cubic SnRh3H (No. 221) was studied in anisotropic Eliashberg theory in PBEsol, where its Tc obtained by solving the anisotropic Eliashberg equations equals 0.3 K.

hexagonal ZnRe (No. 187) was studied in anisotropic Eliashberg theory in PBEsol, where its Tc obtained by solving the anisotropic Eliashberg equations equals 4.6 K.

tetragonal Ir2LaSi2 (No. 139) was studied in anisotropic Eliashberg theory in PBEsol, where its Tc obtained by solving the anisotropic Eliashberg equations equals 0.1 K. As measured, Ir2LaSi2 (P4/nmm) has a superconducting temperature of 1.56 K.

hexagonal Bi2MoZr6 (No. 189) was studied in anisotropic Eliashberg theory in PBEsol, where its Tc obtained by solving the anisotropic Eliashberg equations equals 1.3 K.

cubic AlTc2Mo (No. 225) was studied in anisotropic Eliashberg theory in PBEsol, where its Tc obtained by solving the anisotropic Eliashberg equations equals 2.3 K.

Within anisotropic Eliashberg theory in PBEsol, BaAlGe (P63/mmc) is found to have a Tc obtained by solving the anisotropic Eliashberg equations of 6.4 K. Measurements on BaAlGe (P-6m2) find a superconducting temperature of 6.3 K (by magnetic susceptibility, on a pressed powder).

Within anisotropic Eliashberg theory in PBEsol, tetragonal Cu2Sb (No. 129) is found to have a Tc obtained by solving the anisotropic Eliashberg equations of 0.0 K. In the lab, Cu2Sb (P4/nmm) shows a superconducting temperature of 0.085 K (roughly).

Sc2ReOs3 (P63/mmc) was studied in anisotropic Eliashberg theory in PBEsol, where its Tc obtained by solving the anisotropic Eliashberg equations equals 12.0 K.

Within anisotropic Eliashberg theory in PBEsol, tetragonal In5IrTh (No. 123) is found to have a Tc obtained by solving the anisotropic Eliashberg equations of 0.1 K.

Within anisotropic Eliashberg theory in PBEsol, orthorhombic NiLa (No. 63) is found to have a Tc obtained by solving the anisotropic Eliashberg equations of 1.4 K.

orthorhombic Pt2CaNaP2 (No. 44) was studied in anisotropic Eliashberg theory in PBEsol, where its Tc obtained by solving the anisotropic Eliashberg equations equals 5.2 K.

Within anisotropic Eliashberg theory in PBEsol, orthorhombic Be3Nb2 (No. 43) is found to have a Tc obtained by solving the anisotropic Eliashberg equations of 2.4 K.

Li2TlIn (Fm-3m) was studied in anisotropic Eliashberg theory in PBEsol, where its Tc obtained by solving the anisotropic Eliashberg equations equals 2.1 K.

Within anisotropic Eliashberg theory in PBEsol, cubic BiLa3N (No. 221) is found to have a Tc obtained by solving the anisotropic Eliashberg equations of 4.5 K.

Within anisotropic Eliashberg theory in PBEsol, trigonal Cu2SbS4 (No. 164) is found to have a Tc obtained by solving the anisotropic Eliashberg equations of 1.9 K.

Within anisotropic Eliashberg theory in PBEsol, tetragonal Ga3CuLa (No. 107) is found to have a Tc obtained by solving the anisotropic Eliashberg equations of 0.1 K.